DFT results

In4AlN5 (space group Cm) by r²SCAN → magnetic moment 0.0 μB per atom
AgIn3P2Se2 (space group P-4m2) by HSE06+D3 → calculated least direct gap 1.06 eV, calculated band gap with spin-orbit coupling 1.01 eV, density 5.40 g/cm³, energy above competing phases 11 meV/atom
Nb2Re(10-10) surface (space group P-3m1) by r²SCAN → surface energy 3.0 J/m²
ordered Ge0.125Si0.875C (space group P63mc) by r²SCAN → bulk modulus 223 GPa
ordered Ge0.25Si0.75C(010) surface (space group Pmn21), against: water by band alignment (HSE06, as a correction to r2SCAN+rVV10) → margin for making hydrogen at pH 7 by HSE06 1.27 eV, margin for making oxygen at pH 7 by HSE06 0.69 eV, limiting margin for splitting neutral water by HSE06 at the most stable face 0.69 eV
L12 LuAl3 by r²SCAN → formation energy -0.4 eV per atom
NaCu2Ga3 (space group P4/nmm) by r2SCAN+rVV10 → shear modulus 15 GPa, Young's modulus 38 GPa
Mo4SiTe8 (space group F-43m) by HSE → calculated band gap 0.3 eV
GdSnI8O23Cl (space group P1) by rev-vdW-DF2 → volume 17 Å³ per atom
ordered Ga0.25Al0.75P (space group P3m1) by evGW0 from r2SCAN → least direct gap by evGW0 3.11 eV
Li2MgPd2 (space group I4/mmm) by r²SCAN → volume 15 Å³ per atom
LiInO2 (lithium indate) (space group R-3m) by GW (G0W0 from r2SCAN) → calculated band gap 4.6 eV; vs experimental value: LiInO2 (I41/amd): optical gap = 4.0 eV (from a Tauc plot, at an unstated temperature, by diffuse reflectance, on a powder)